DFT results

HSE06 gives trigonal Pb5CdS5Se [#156] (under uniaxial strain of +1% in the [0001] direction) a V/N of 26.0 Å3/atom. PBEsol gives trigonal RbCdBiI6 [#149] (under 1.5 GPa) a V/N of 41.0 Å3/atom. WC predicts that trigonal TiTa2CN2 [#164] has a V/N of 10.3 Å3/atom. vdW-DF-cx gives rhombohedral As2SSe2 [#166] ((0001)-plane biaxial strain: -3%) a V/N of 21.5 Å3/atom. PBEsol predicts that VMo [P4/nmm] has a V/N of 14.1 Å3/atom. MS-B86bl predicts that rhombohedral Al2BiSe [#166] has a V/N of 22.9 Å3/atom. r2SCAN predicts that rhombohedral Al4PAs2Sb [#160] has a V/N of 23.8 Å3/atom. HSE06+D3(BJ) predicts that trigonal HfMoS3Te [#156] (under 1 GPa) has a V/N of 19.3 Å3/atom. PBEsol predicts that rhombohedral KInI2 [#160] has a V/N of 41.9 Å3/atom. LDA gives KAuSe2 [P4/mbm] (-2% biaxial strain in the (100) plane) a V/N of 24.8 Å3/atom. Experimentally, unstrained KAuSe2 (P4/mbm) has a volume of 27.16 Å³/atom (diffraction). HSE06 gives cubic ordered Mo0.75W0.25 [#225] a V/N of 15.5 Å3/atom. SevenNet-0 (machine-learned potential) predicts that CoNiZn2 [P4/mmm] (remark: doubtful: it relaxed to a cell whose proportions differ from the given one's by over 8%) has a V/N of 12.0 Å3/atom. PET-OMat-S (machine-learned potential) predicts that rhombohedral Y2LuAlO6 [#148] has a V/N of 12.3 Å3/atom. GFN1-xTB (tight binding) gives trigonal GaAl2As3 [#156] ((10-10)-plane biaxial strain: -1%) a V/N of 22.2 Å3/atom. r2SCAN+rVV10 gives NbRh2Al3 [P4/mmm] (-1% biaxial strain in the (001) plane) a V/N of 14.2 Å3/atom. PBEsol gives MgHg3S4 [P-43m] a V/N of 24.7 Å3/atom.